Computed values

r2SCAN0 predicts that CsDyCdSe3 in Cmcm has a formation enthalpy of -1.7 eV/atom.

vdW-DF-cx predicts that tetragonal MoSi2 has a formation enthalpy of -0.5 eV/atom. In experiments on it, the formation enthalpy is -137 kJ/mol (give or take 0.016, at 298 K, by combustion calorimetry).

rVV10 gives Heusler Ni2MnSn in Fm-3m a formation enthalpy of -0.1 eV/atom. Measurements on it find a formation enthalpy of -119 kJ/mol (give or take 0.03, by high-temperature direct reaction calorimetry).

r2SCAN0 gives L12 Pd3Sn in Pm-3m a formation enthalpy of -0.6 eV/atom.